DFT results

Ti2CuPd5 in I4/mmm ((001) plane strained biaxially by -3.6%) was studied in DFT-r2SCAN, where its near-EF spin polarization equals 80.39 %, its largest local magnetic moment (spin contribution) equals 0.525 μ_B, its energy relative to the unstrained structure equals 32.41 meV per atom and its mean in-plane stress σ∥ (positive = tensile) equals -10.84 GPa.
Within PBEsol+DMFT, AlNiP in P63/mmc is found to have a largest screened d-shell local moment in the paramagnetic phase of 0.030 μ_B, a maximum instantaneous local moment of a d shell of 0.963 μ_B and a ratio of the quasiparticle effective mass to the band mass of 1.102.
ordered PbSnS0.5Se1.5 in Pmm2 (+1.5% uniaxial deformation along [010]) was studied in DFT-PBEsol (remark: without LO-TO splitting), where its highest phonon wavenumber at q = 0 (without LO–TO splitting) equals 182 cm⁻¹.
Ni2Pd7 in Fmmm was studied in EAM (force field), where its Debye temperature from elastic wave velocities equals 296.8 K.
Within DFT-HSE06, NaLiAgAs in F-43m (remark: doubtful: it includes the strain energy of another functional's geometry) is found to have an enthalpy of formation of -0.42 eV per atom.
Within SevenNet-0 (machine-learned potential), NaZnAsO4 in I-4 (remark: without LO-TO splitting) is found to have a highest phonon wavenumber at q = 0 (without LO–TO splitting) of 783 cm⁻¹.
HfCuGe in P4/nmm was studied in DFT-HSE06, where its density of states N(E) averaged over approximately EF ± 0.2 eV equals 0.263 states/eV per atom.
ordered ZrS0.5SeTe0.5 in P3m1 was studied in DFT (LDA), where its density of states N(E) averaged over approximately EF ± 0.2 eV equals 0.241 states/eV per atom.
CsSrH2F in P4/mmm ((001) plane strained biaxially by +2%) was studied in DFT-r2SCAN, where its frequency of the lowest Γ-point optical mode (negative values denote imaginary frequencies) equals 32.12 cm⁻¹, its mean clamped-ion dielectric constant equals 2.707, its n_avg (long-wavelength limit, mean over directions) equals 1.645 and its birefringence Δn (ne − no) equals -0.017.
Within DFT (LDA), ordered In0.75Ga0.25As in P-4m2 is found to have a V/N of 26.3 Å^3/atom.
Within DFT-r2SCAN, Au2ZnGa2 in P-3m1 (remark: without LO-TO splitting) is found to have a highest phonon wavenumber at q = 0 (without LO–TO splitting) of 201 cm⁻¹.
CsSnGaCl6 in P312 was studied in PBEsol+D3(BJ), where its V/N equals 32.1 Å^3/atom.
Within DFT-HSE06, WS2 in P63mc (lattice parameters set to SnS2 values) is found to have a calculated band gap of 0.00 eV. Experiment gives unstrained WS2 (P63/mmc) a band gap of 1.32 eV (indirect, bulk).
Within GW (G0W0 from PBE), Ba2BeN2 in I4/mmm is found to have a calculated lowest direct bandgap of 1.665 eV.
Within DFT-r2SCAN, RbCdBiF6 in P312 is found to have a V/N of 20.6 Å^3/atom.
HfIrCu2 in P4/mmm was studied in DFT-PBEsol, where its density of states N(E) averaged over approximately EF ± 0.2 eV equals 0.734 states/eV per atom, its ⟨vF⟩ equals 3.488 10⁵ m/s, its isotropic shear modulus μ (Hill approximation) equals 61.54 GPa, its aggregate Young's modulus Y (VRH) equals 167.0 GPa, its C11 equals 274.1 GPa and its C12 equals 189.0 GPa.
AgAlSe2 in P-4m2 was studied in HISS, where its calculated band gap equals 2.32 eV. As measured, AgAlSe2 (I-42d) has a band gap of 2.55 eV.
PdPtSi in F-43m was studied in DFT-HSE06, where its V/N equals 15.2 Å^3/atom.
Within r2SCAN-L, TaPd2 in Cmcm ((001) plane strained biaxially by +0.8%) is found to have a calculated band gap of 0.00 eV.
Within DFT-PBEsol, AgGa4AlS8 in P-42m (lattice parameters set to AgGa4AlSe8 values) is found to have a calculated band gap of 0.82 eV.
Within DFT-r2SCAN, KF in P63/mmc is found to have a frequency of the lowest Γ-point optical mode (negative values denote imaginary frequencies) of 86.91 cm⁻¹.
CaHgZn2Te4 in I-4 was studied in DFT-r2SCAN, where its frequency of the lowest Γ-point optical mode (negative values denote imaginary frequencies) equals 30.87 cm⁻¹, its mean phonon thermal conductivity κph at a temperature of 300 K equals 0.789 W/m-K, its 300 K lattice thermal conductivity (LTC) transverse to the c axis equals 0.850 W/m-K, its lattice thermal conductivity κL along c at 300 K equals 0.667 W/m-K and its directionally averaged lattice thermal conductivity at 300 K without isotope scattering equals 0.793 W/m-K.
Within TASK, ordered Mg0.5Zn0.5S in I-42d (pressure: 1 GPa) is found to have a calculated lowest direct bandgap of 4.866 eV.
Within optB88-vdW, ordered HfRhAs0.5P0.5 in P-4m2 is found to have an effective mass of electrons of 0.16 m0.
Within DFT-r2SCAN, ordered Cs1.5Na0.5AuAs0.5P0.5 in Pm is found to have a V/N of 37.3 Å^3/atom.
InScO3 in R32 was studied in DFT-PBEsol (remark: without LO-TO splitting), where its highest phonon wavenumber at q = 0 (without LO–TO splitting) equals 611 cm⁻¹.
Zr2CN4 in P-3m1 was studied in HLE17, where its mh* (harmonic average over directions) equals 3.195 m0.
PtSn in P213 was studied in PET-OMAD-S (machine-learned potential), where its enthalpy of formation equals -0.35 eV per atom. In experiments on PtSn (P63/mmc), the formation enthalpy is -117 kJ/mol (give or take 0.022, at 298 K, by direct calorimetry).
SnB2TiS6 in R-3 ((0001) plane strained biaxially by +1%) was studied in GLLB-SC, where its calculated lowest direct bandgap equals 1.057 eV.
Within DFT-PBEsol, SrNiGe2 in R-3m is found to have a bulk resistivity at room temperature of 16.8 uOhm cm.
Within DFT-HSE06, SrMgZnSi2 in I-4m2 is found to have a C33 of 124.4 GPa, a C44 of 51.05 GPa, a polycrystalline Poisson's ratio ν (Hill average) of 0.199, a polycrystalline longitudinal sound velocity of 5.718 km/s, a transverse elastic wave velocity in the polycrystal of 3.504 km/s and a Debye temperature from elastic wave velocities of 418.5 K.
Pb4CdSTe4 in R-3m ((0001) plane strained biaxially by +0.8%) was studied in DFT (LDA), where its V/N equals 30.2 Å^3/atom.